Computed values

PET-OMAD-S (machine-learned potential) run on CoPtSi2 (P21, #4), (010)-plane biaxial strain: +0.75% finished: volume = 12.5 A^3/atom
rSCAN run on MnPd2Sb (P4/mmm, #123), ferromagnetic finished: volume = 16.7 A^3/atom [expt.: MnPd2Sb (Fm-3m): volume = 16.48 Å³/atom (diffraction)]
DFT-LDA run on MgSnCd2O4 (C2/m, #12), under 12 GPa pressure finished: volume = 11.7 A^3/atom
r²SCAN run on cobalt metal (Fm-3m, #225) finished: volume = 10.9 A^3/atom [expt.: volume = 11.13 Å³/atom (291 K, diffraction)]